| formula | space group | case | method | remark | result | expt. |
|---|---|---|---|---|---|---|
| Co$_8$Pd | I4/mmm, no. 139 | under biaxial strain of +1% in the (001) plane | r2SCAN | - | cell length a 7.663 Å; length of lattice vector c 3.503 Å; density 9.330 g/cm³; average nearest-neighbor distance 2.463 Å; minimum first-shell coordination distance d$_{min}$ of Pd 2.565 Å; d$_{max}$ from Pd to its first coordination shell 2.590 Å | - |
| rock salt InP | - | - | r2SCAN-L | - | mean atomic volume 21 Å^3/atom | InP (F-43m): volume = 25.03 Å³/atom (diffraction) |
| GeK$_2$Mg$_3$P$_4$ | C222, no. 21 | - | optB88-vdW | doubtful: it includes the strain energy of another functional's geometry | ΔE$_f$ -0.6 eV/atom | - |
| CrTa$_4$ | R-3m, no. 166 | in the unit cell of V$_4$Cr | PBEsol | - | calculated band gap 0.0 eV | - |
| Ti2NbW3N6 | R3 | - | r2SCAN | - | DOS near E$_F$ (about ±0.4 eV) 0.326 states/eV per atom | - |
| IrLa$_6$O$_{12}$ | R-3, no. 148 | - | r2SCAN+D3(BJ)-ATM | doubtful | electron band mass 3.62 mₑ | - |
| Cs$_3$InP$_2$ | Ibam, no. 72 | - | sX-LDA | - | calculated E$_g$ (direct) 0.763 eV | - |
| chalcostibite CuSbS2 | Pnma | at 8 GPa | PBEsol | without LO-TO splitting | top zone-centre optical mode 397 1/cm | CuSbS2 (orthorhombic chalcostibite, Pnma): highest zone-centre phonon = 332 cm⁻¹ (film, Raman spectroscopy) |
| CuPd$_2$Ta | I4/mmm, no. 139 | - | PBEsol | - | ρ(300 K) 29 micro-ohm cm | - |
| NaPSr | R-3m, no. 166 | - | PBE0-1/3 | - | calculated band gap 2.7 eV | - |
| Ba$_2$CsF$_5$ | I4/mmm, no. 139 | - | PBEsol | - | mean atomic volume 22 Å^3/atom | - |
| B19 WIr | Pmma | -1.5% biaxial strain in the (100) plane | r2SCAN | without LO-TO splitting | top zone-centre optical mode 201 1/cm | - |
| BaIrTe | P-6m2, no. 187 | - | HSE06 | - | calculated band gap 0.0 eV | - |
| BaIO$_6$Tl | P312, no. 149 | - | AK13 | - | one-third of the trace of the high-frequency dielectric tensor 3.328; isotropically averaged refractive index n(λ → ∞) 1.824 | - |
| NiPt | R-3m, no. 166 | - | HSE06 | - | DOS near E$_F$ (about ±0.2 eV) 0.289 states/eV per atom; degree of spin polarisation around E$_F$ 1.56 %; largest local spin magnetic moment μ$_{spin}$ 1.170 Bohr magnetons | Ni0.5Pt0.5 (alloy, Fm-3m): ordered moment = 0.28 μB (for Ni, magnetic diffuse neutron scattering) |
| CdZn3S2Te2 | Pm | - | PBEsol | - | speed of sound (shear waves, polycrystal) 2.123 km s⁻¹; Debye temperature derived from elastic moduli 242.7 K | - |
| Ca4PAsBr2 | P2/m | - | PBEsol | - | ε(0) 13 | - |
| AgNTi$_2$Zr | P4/mmm, no. 123 | uniaxial [110] strain of +1% | HSE06 | - | lowest optical-branch frequency at the BZ center (negative for an imaginary mode) 118.7 1/cm | - |
| AlRuW | P3$_1$12, no. 151 | - | HSE06 | without LO-TO splitting | top zone-centre optical mode 372 1/cm | - |
| Mo$_2$NbV | Imm2, no. 44 | - | LDA | - | DOS near E$_F$ (about ±0.2 eV) 0.678 states/eV per atom; ⟨v$_F$⟩ 5.434 10⁵ m/s | - |
| SbScSe | P4/nmm, no. 129 | uniaxial [001] strain of +3% | r2SCAN | - | mean atomic volume 25 Å^3/atom | - |
| Al$_2$CaO$_4$ | P2$_1$/m, no. 11 | under biaxial strain of -0.8% in the (001) plane | rigid-ion Morse (force field) | - | lowest optical-branch frequency at the BZ center (negative for an imaginary mode) 177.6 1/cm | - |
| V5Fe | Cmmm | - | MACE-MPA-0 (machine-learned potential) | - | mean atomic volume 13 Å^3/atom | - |
| Al$_3$CuTi$_2$W$_2$ | P4mm, no. 99 | - | PET-MAD-S 1.6 (machine-learned potential) | - | mean atomic volume 15 Å^3/atom | - |